Computed values

| Crystal | Space group | System | measured | Method | Remark | Result |
|---|---|---|---|---|---|---|
| lead hafnium oxide (PbHfO$_3$) | R3m | under an applied pressure of 15 GPa | PbHfO3 (Pbam) at ambient pressure: volume 14.10 Å³/atom (100 K, diffraction) | PET-MAD-S 1.6 (machine-learned potential) | - | volume 13.2 Å³ per atom |
| Na$_3$BiS$_4$ | I$\bar{4}$2m | - | - | r2SCAN | - | volume 29.7 Å³ per atom |
| LiFeBr4 | Cmmm | - | - | WC | - | largest spin moment on one atom 3.506 μB |
| Ir$_2$InPb | P4/mmm | - | - | WC | - | density of states within about 0.2 eV of the Fermi level 0.382 states/eV per atom; mean Fermi velocity 6.849 10⁵ m/s |
| HgCu$_4$ | I4/m | under uniaxial strain of +2% in the [110] direction | - | PET-OMat-S (machine-learned potential) | without LO-TO splitting | top optical phonon 185 cm⁻¹ |
| BaSr$_3$Ca$_2$O$_6$ | C2/m | - | - | LDA | - | calculated band gap 2.23 eV |
| Cs$_2$SnCl$_4$IBr | I4mm | - | - | PBEsol+D3(BJ)-ATM | - | hole mass (harmonic mean over directions) 0.894 m_e; shear modulus (Hill average) 8.13 GPa; Young's modulus (Hill average) 20.88 GPa; highest zone-centre vibration of the computed cell 284.6 cm⁻¹; energy of mixing from Cs2SnCl4Br2 and Cs2SnCl4I2 in the I4/mmm structure 3.978 meV/atom; Poisson's ratio (Hill average) 0.284 |
| NbW$_3$ | P4$_2$/mmc | - | - | r2SCAN | - | resistivity at 300 K 31.1 μΩ cm |
| Mo$_3$Rh$_2$Pt | P4/mmm | - | - | HSE12s | - | calculated band gap 0.00 eV |
| HAlSe$_2$ | Cm | - | - | DSH | - | calculated smallest direct gap 3.741 eV |
| As$_4$O$_2$S$_2$TeSe | Cm | - | - | r2SCAN+D3(BJ) | - | density 4.780 g/cm³; mean distance to the nearest neighbour 2.123 Å; lattice constant a 10.92 Å; lattice constant b 3.943 Å; lattice constant c 9.911 Å; β of the conventional cell 101.4 ° |
| CsAgSiF$_6$ | P312 | - | - | PET-MAD-S 1.6 (machine-learned potential) | - | elastic constant C44 12.61 GPa; Poisson's ratio (Hill average) 0.384; longitudinal speed of sound in a polycrystal 3.201 km/s; transverse speed of sound in a polycrystal 1.390 km/s; elastic Debye temperature 175.4 K |
| ordered Cd$_{0.25}$Zn$_{0.75}$Se | P$\bar{4}$m2 | - | - | HSE12+SOC | without LO-TO splitting | top optical phonon 234 cm⁻¹ |
| Hg$_2$GeTe$_4$ | I$\bar{4}$2m | - | - | r2SCAN | without LO-TO splitting | top optical phonon 224 cm⁻¹ |
| Ag$_2$GeSeTe$_2$ | Cmc2$_1$ | - | - | PET-OMat-S (machine-learned potential) | - | volume 30.3 Å³ per atom |
| 2H-MoTe2 | P63/mmc | - | volume 24.96 Å³/atom (diffraction) | LDA | - | volume 24.1 Å³ per atom |